Calculations on B substituting for As in Sb2AsS2 (C2/m) (1 in 6) with HISS+SOC yield a calculated largest energy gap near the Fermi level of 1.040 eV and a calculated energy gap between occupied and unoccupied states of 1.040 eV.

With DFT-r2SCAN, we obtain for a neutral missing zinc atom (site 4 of 5) in CdZn₅SSe₅ (Cm, no. 8) (36-site supercell) a calculated largest energy gap near the Fermi level of 1.829 eV and a calculated energy gap between occupied and unoccupied states of 0.000 eV.

Calculations on a europium dopant on a lanthanum site (6-fold site) in weberite-type La₃NbO₇ (Pnma, no. 62) (substitution level 1/12) with DFT-HSE06 (remark: doubtful) yield a calculated largest energy gap near the Fermi level of 3.333 eV. Experiment gives undoped La3NbO7 (phase not stated) a band gap of 3.9 eV (powder).

With DFT-HSE06, we obtain for a neutral indium antisite on the aluminum site (site 4 of 4) in InAl₄P₄Sb (R3m, no. 160) (40-site supercell) a calculated largest energy gap near the Fermi level of 0.963 eV and a calculated energy gap between occupied and unoccupied states of 0.963 eV.

With DD-PBE0, we obtain for Zn substituting for Si in beta-Y2Si2O7 (C2/m) (1 in 6) a calculated largest energy gap near the Fermi level of 3.563 eV, a calculated energy gap between occupied and unoccupied states of 3.319 eV, a cell spin magnetic moment of 2 Bohr magnetons and a maximum site-projected spin moment of 0.839 Bohr magnetons.

Calculations on a sulfur dopant on an oxygen site (site 3 of 3) in Sr₂InSbO₆ (P2₁/c, no. 14) (substitution level 1/24) with EV93 yield a calculated largest energy gap near the Fermi level of 2.085 eV and a calculated energy gap between occupied and unoccupied states of 2.085 eV. As measured, Sr2InSbO6 (P21/c) has an optical gap of 4.0 eV (roughly, leaving aside a weak absorption at lower energies, at room temperature, by diffuse reflectance, on a powder).

With HSE06@PBE, we obtain for SnClI (Pnma, no. 62) a calculated largest energy gap near the Fermi level of 3.125 eV and a calculated energy gap between occupied and unoccupied states of 3.125 eV.

Calculations on a neutral interstitial hydrogen atom in Li₄NpO₅ (I4/m, no. 87) (30-site supercell) with DFT-r2SCAN (remark: doubtful) yield a calculated largest energy gap near the Fermi level of 0.859 eV.